Calculated properties

PbZn3S4 (space group R3m) by GGA-PBE => electron band mass 0.71 m_0
TiPBr, ultrathin sheet, +1.5% in-plane uniaxial strain perpendicular to the shortest lattice vector by GGA-PBEsol => work function φ 5.44 eV
ordered Na0.6Li0.4F (space group R-3m) by SevenNet-l3i5 (machine-learned potential) => V/N 11.1 Å3/atom
L12 Pt3Fe (space group Pm-3m) by GGA-PBEsol (remark: not the ground state) => cell parameter a 3.855 Å, ρ_calc 18.58 g/cc, mean nearest-neighbour distance 2.726 Å [experimental value: a = 3.87 Å, density 18.42 g/cm³ (isoferroplatinum, calculated from X-ray cell)]
β-Sn3N4 (space group P63/m) by PET-OMAD-S (machine-learned potential) => elastic modulus C11 151.2 GPa, elastic modulus C12 108.9 GPa, elastic modulus C13 68.73 GPa, elastic modulus C33 238.0 GPa, elastic modulus C44 -15.64 GPa
P, ultrathin sheet by PET-OMat-S (machine-learned potential) => average in-plane Young's modulus Y_2D 73.68 N/m
h-BN (space group P6_3/mmc) by HSE06@PBE => theoretical band gap 4.81 eV [experimental value: band gap 6.0 eV (hexagonal)]
IrCo2Ni (space group P3m1) by GGA-PBE => cell parameter a 2.616 Å, c 16.37 Å, ρ_calc 12.62 g/cc, mean nearest-neighbour distance 2.499 Å